1. B2NP [Pmn21], ε_[010] = -0.75%, uniaxial: r²SCAN (remark: without LO-TO splitting) top optical phonon 1004 cm-1
2. GeS2 [I41/amd]: LDA (remark: without LO-TO splitting) top optical phonon 387 cm-1
3. c-Zr3N4: PET-OMat-S (machine-learned potential) (remark: without LO-TO splitting) top optical phonon 634 cm-1
4. Ru2NiAl3 [P4/mmm]: PBEsol (remark: without LO-TO splitting) top optical phonon 358 cm-1
5. LaAuSb2 [P4/nmm]: PBEsol (remark: without LO-TO splitting) top optical phonon 159 cm-1
6. CaLuS2 [R-3m]: PBEsol (remark: without LO-TO splitting) top optical phonon 300 cm-1
7. CuAlSnSe4 [I-4], (001) in-plane biaxial strain of +2%, no out-of-plane cell relaxation: PET-OMAD-S (machine-learned potential) (remark: without LO-TO splitting) top optical phonon 331 cm-1
8. In2Al3As3P2 [Imm2], at 2 GPa: PBEsol (remark: without LO-TO splitting) top optical phonon 420 cm-1
9. B3AlP2Sb2 [P3m1]: r²SCAN (remark: without LO-TO splitting) top optical phonon 799 cm-1
10. TbNbSi [P4/nmm]: PBEsol (remark: without LO-TO splitting) top optical phonon 318 cm-1
11. In3GaAlN5 [R3m], biaxially strained by -1.5% in the (10-10) plane: PET-OMat-S (machine-learned potential) (remark: without LO-TO splitting) top optical phonon 758 cm-1
12. AlB4P4Sb [I-4]: PET-OMat-S (machine-learned potential) (remark: without LO-TO splitting) top optical phonon 713 cm-1
13. TiZnGa [P-6m2]: r²SCAN (remark: without LO-TO splitting) top optical phonon 263 cm-1
14. SbAsN6 [R3], +1.5% uniaxial strain along [11-20]: r2SCAN+D4 (remark: without LO-TO splitting) top optical phonon 899 cm-1
15. FePt2Cd [P4/mmm]: r²SCAN (remark: without LO-TO splitting) top optical phonon 234 cm-1
16. Fe2PtPd [Cmmm]: PET-OMat-S (machine-learned potential) (remark: without LO-TO splitting) top optical phonon 268 cm-1
17. TiAs [P-6m2], biaxially strained by -3% in the (0001) plane: HSE12s (remark: without LO-TO splitting) top optical phonon 267 cm-1
18. CdZn3S3Se [R3m]: PET-MAD-S 1.6 (machine-learned potential) (remark: without LO-TO splitting) top optical phonon 332 cm-1
19. In5Ga2As7 [R3m]: r²SCAN (remark: without LO-TO splitting) top optical phonon 261 cm-1
20. MgNb2O5 [Cmcm]: SevenNet-l3i5 (machine-learned potential) (remark: without LO-TO splitting) top optical phonon 747 cm-1
21. Cu2GeS3 [Imm2]: r²SCAN (remark: without LO-TO splitting) top optical phonon 397 cm-1
22. Sr2SnO2SeS [Cm]: PBEsol (remark: without LO-TO splitting) top optical phonon 574 cm-1
23. γ-Si3N4 [Fd-3m], +3% biaxial strain in the (111) plane, other dimensions held: r²SCAN (remark: without LO-TO splitting) top optical phonon 908 cm-1; vs experimental value: unstrained Si3N4 (P63/m): highest zone-centre phonon 1047 cm⁻¹ (Raman)
24. Hg2OTe [I-42d]: PBEsol (remark: without LO-TO splitting) top optical phonon 344 cm-1